Calculated properties

We ran r²SCAN on Cu2Sb-type AlMnGe (space group P4/nmm, #129) (uniaxial strain ε = -0.5% along [100]) (remark: doubtful) and found that its volume is 14.8 A^3/atom. Experimentally, unstrained AlMnGe (P4/nmm) has a volume of 15.15 Å³/atom (diffraction).
When TiPd2 (space group I4/mmm) (-1.5% uniaxial strain along [100]) is calculated with r²SCAN, the volume is 15.3 A^3/atom.
When C12H16CdN2O8 (space group C2/m) is calculated with r2SCAN+D3(BJ), the volume is 9.4 A^3/atom. In experiments on it, the volume is 9.86 Å³/atom (293 K, diffraction).
We ran GGA-PBEsol on MnCdS2 (space group Cm, #8) (under biaxial strain of -0.5% in the (100) plane) and found that its volume is 22.2 A^3/atom.
When ScAl3BN5 (space group Cm) is calculated with r²SCAN, the volume is 10.1 A^3/atom.
When Al3Ni4W (space group I4/mmm, #139) (uniaxial strain ε = +2% along [001]) is calculated with EAM (force field), the volume is 13.7 A^3/atom.
We ran rev-vdW-DF2 on VTe2 (space group P-6m2, #187) (FM) and found that its volume is 26.0 A^3/atom. Experimentally, VTe2 (C2/m) has a volume of 24.47 Å³/atom (diffraction).
We ran PET-OMAD-S (machine-learned potential) on Ta4HfC3N (space group Cm, #8) (uniaxial strain ε = +1% along [100]) and found that its volume is 12.1 A^3/atom.
We ran GGA-PBEsol on Cu6Ir (space group R-3m, #166) and found that its volume is 11.9 A^3/atom.
We ran r²SCAN on Zn2Hg2CdS5 (space group R3m, #160) (8 GPa) and found that its volume is 20.9 A^3/atom.
When Sn3Zr2S6Se4 (space group P3m1, #156) is calculated with r2SCAN+D3(BJ), the volume is 24.0 A^3/atom.
We ran r²SCAN on Cu2AgS2O10 (space group C2/m, #12) and found that its volume is 12.0 A^3/atom.
When Hf2VW3 (space group P4/mmm) is calculated with r2SCAN+SOC, the volume is 17.1 A^3/atom.
We ran HISS on CoSr2O3Cl (space group P4/nmm, #129) (spin-unpolarized) and found that its volume is 15.0 A^3/atom. In experiments on CoSr2O3Cl (P4/nmm), the volume is 15.22 Å³/atom (diffraction).
We ran r2SCAN+SOC on InPd5Sc4 (space group P4/mmm, #123) and found that its volume is 17.8 A^3/atom.
We ran MACE-MPA-0 (machine-learned potential) on ScHfIrCo (space group F-43m) (+2% biaxial strain in the (110) plane) and found that its volume is 16.8 A^3/atom.